{"formula": "rubidium metasilicate", "sg": "Cmcm", "xc": "HSE", "calculated electronic band gap [eV]": 5.09}
{"formula": "aluminum fluoride", "sg": "R-3", "case": "face: (0 0 1)", "xc": "r²SCAN", "area fraction of {001} facets in the Wulff shape [%]": 12}
{"formula": "KCuGe", "sg": "P2_13", "xc": "r²SCAN", "heat of formation [eV/atom]": 0.00}
{"formula": "Zr4SnB2N2", "sg": "P6_3mc", "case": "species: N2", "xc": "r²SCAN", "average N2 desorption energy for complete release [eV per molecule]": 7.32, "total mass fraction releasable as N2 [%]": 5.3}
{"formula": "La6GaTe5", "sg": "P-3m1", "xc": "rev-vdW-DF2", "heat of formation [eV/atom]": -1.41}
{"formula": "orthorhombic lanthanum vanadite", "xc": "r2SCAN+U", "average volume per atom [Å³/atom]": 12.2, "lab value": "volume = 12.11 Å³/atom (diffraction)"}
{"formula": "MnGaO3", "sg": "Ibca", "xc": "HSE", "heat of formation [eV/atom]": -1.92}
{"formula": "Sr4Be2Sb2S3 (0001) surface", "sg": "P-3m1", "xc": "r2SCAN+rVV10", "ionization potential (IP) [eV]": 5.34}
{"formula": "YTi5Pt5AuGe6", "sg": "Pmm2", "xc": "GGA-PBEsol", "total magnetic moment per atom [μB/atom]": 0.00}
{"formula": "triclinic copper tungstate", "case": "start: r²SCAN", "xc": "DFT (r2SCAN)", "band gap of the r2SCAN starting point for G0W0 [eV]": 1.16}
{"formula": "NaSr7O7F", "sg": "P2_13", "xc": "GGA-PBEsol", "average volume per atom [Å³/atom]": 16.7}
{"formula": "Ba3Ag2Sc2O5Te2", "sg": "I4/mmm", "xc": "r²SCAN", "remark": "without LO-TO splitting", "highest Γ-point phonon frequency [cm⁻¹]": 737}